First-principles data

compound  symmetry  system  functional  remark  result  experimental value
TaWSi<sub>2</sub>  P4/mmm, no. 123  -  MACE-MPA-0 (machine-learned potential)  without LO-TO splitting  highest phonon wavenumber at q = 0 (without LO–TO splitting) 302 cm⁻¹  -
Hf6WGa2  P-62m  -  PET-OMat-S (machine-learned potential)  -  V/N 20 A^3/atom  -
germania  Cc, no. 9  (001) in-plane biaxial strain of +1.5%  PET-OMAD-S (machine-learned potential)  -  V/N 17 A^3/atom  unstrained GeO2 (P42/mnm): volume = 9.20 Å³/atom (diffraction)
AgZr2  I4/mmm  -  EAM (force field)  doubtful: it relaxed to a cell whose proportions differ from the given one's by over 8%; without LO-TO splitting  highest phonon wavenumber at q = 0 (without LO–TO splitting) 179 cm⁻¹  -